We ran PBE+U on AgMnAlF6 [P4_2nm, no. 102] and found that its formation energy is -2.96 eV per atom. When hafnium titanate [Pmmm, no. 47] (uniaxial strain ε = -3.6% along [100]) is calculated with CHGNet 0.3.0 (machine-learned potential), the energy relative to the unstrained cell is 15.43 meV/atom and the uniaxial stress, positive in tension is -11.52 GPa. We ran mBJ on MgZnO2 [Ima2] and found that its mean electron effective mass is 0.40 electron masses. When MnFeCo2 [Imm2, no. 44] (+2.4% biaxial strain parallel to (001)) is calculated with PBEsol, the density of states within about 0.2 eV of the Fermi level is 0.891 states/eV per atom, the mean Fermi velocity is 2.938 10⁵ m/s, the spin polarisation near the Fermi level is 7.55 %, the largest spin moment on one atom is 2.844 μB and the mean in-plane stress, positive in tension is 8.353 GPa. We ran PET-OMat-S (machine-learned potential) on PtCu4 [R-3m, no. 166] and found that its elastic constant C44 is 49.81 GPa, its Poisson's ratio (Hill average) is 0.330, its longitudinal speed of sound in a polycrystal is 4.563 km/s, its transverse speed of sound in a polycrystal is 2.299 km/s and its elastic Debye temperature is 327.9 K. When NbCrGe [P-62m, no. 189] (uniaxial strain ε = +1.5% along [0001]) is calculated with PBEsol, the volume is 14.4 Å³ per atom. When a two-dimensional crystal of vanadium dioxide is calculated with r2SCAN, the density of states within about 0.2 eV of the Fermi level is 0.519 states/eV per atom, the spin polarisation near the Fermi level is 100 % and the largest spin moment on one atom is 0.840 μB. When MoSiC2 [P-4m2, no. 115] is calculated with PBE+SOC, the density of states within about 0.2 eV of the Fermi level is 0.691 states/eV per atom and the mean Fermi velocity is 3.728 10⁵ m/s. We ran PET-OMat-S (machine-learned potential) on Ni4AuCuSn2 [R-3m, no. 166] and found that its volume is 14.1 Å³ per atom. We ran LAK on Au2In6Sn [P-3m1, no. 164] (P3m1 atomic arrangement with 17% mixed pairs) (remark: doubtful) and found that its density of states within about 0.4 eV of the Fermi level is 0.296 states/eV per atom. When Ge5C7 [Cm, no. 8] (-2.25% biaxial strain parallel to (010), zero out-of-plane strain) is calculated with LDA, the density of states within about 0.4 eV of the Fermi level is 0.137 states/eV per atom. When MgAg2 [Immm] (-2.25% uniaxial strain along [001], other dimensions held) is calculated with PET-MAD-S 1.6 (machine-learned potential), the lowest optical phonon at the zone centre (negative if imaginary) is 112.3 cm⁻¹. We ran r2SCAN on RbSr2V3O10 [P4/mmm, no. 123] and found that its net magnetic moment is 0.00 μB per atom. As measured, unstrained CaTe (B1, Fm-3m) has a density of 4.33 g/cm³. We ran PBEsol on rocksalt calcium telluride (uniaxial strain ε = -1% along [001]) and found that its density is 4.488 g/cm³, its mean distance to the nearest neighbour is 3.118 Å, its shortest distance from Ca to its first shell of neighbours is 3.118 Å, its longest distance from Ca to its first shell of neighbours is 3.154 Å and its mean transverse strain is 0.131 %. We ran r2SCAN+D3(BJ) on Al2SeS [P3m1, no. 156] (+1.5% biaxial strain parallel to (0001)) and found that its strain normal to the (0001) plane is -0.847 %. We ran PW91 on Sr2MnFeO6 [P4/mmm] (+1.6% biaxial strain in the (100) plane, other dimensions held) and found that its calculated band gap is 0.00 eV. When La2LuAlO6 [C2/m] (-1.6% uniaxial strain along [001]) is calculated with PBE+D3, the hole mass (harmonic mean over directions) is 1.465 m_e, the energy relative to the unstrained cell is 2.645 meV/atom and the uniaxial stress, positive in tension is -4.088 GPa. We ran PBE on AuCrTe2 [P-3m1, no. 164] (-1% biaxial strain parallel to (11-20)) and found that its net magnetic moment is 0.80 μB per atom. When SiGe [P-3m1, no. 164] (uniaxial strain ε = -1.5% along [0001]) is calculated with GFN1-xTB (tight binding), the volume is 23.0 Å³ per atom. When In4Ga2P3As3 [Cm] (-1% uniaxial strain along [001]) is calculated with PBE0@PBE, the calculated band gap is 1.45 eV. We ran PBEsol on In4AsSb3 [Amm2, no. 38] and found that its formation energy is -0.09 eV per atom. We ran PBEsol on GeSiO4 [P2_1, no. 4] (uniaxial strain ε = +1.5% along [100]) and found that its hole mass (harmonic mean over directions) is 2.696 m_e, its energy relative to the unstrained cell is 0.219 meV/atom and its uniaxial stress, positive in tension is 0.722 GPa. Experimentally, unstrained MoFe2B4 (Immm) has a volume of 8.47 Å³/atom (diffraction). We ran PBEsol on MoFe2B4 [Immm, no. 71] (uniaxial strain ε = -1.5% along [010]) and found that its volume is 8.1 Å³ per atom. When Mo3ReS5Se3 [P3m1, no. 156] is calculated with PBE+D3(BJ), the density of states within about 0.4 eV of the Fermi level is 0.248 states/eV per atom, the spin polarisation near the Fermi level is 19.21 % and the largest spin moment on one atom is 0.343 μB.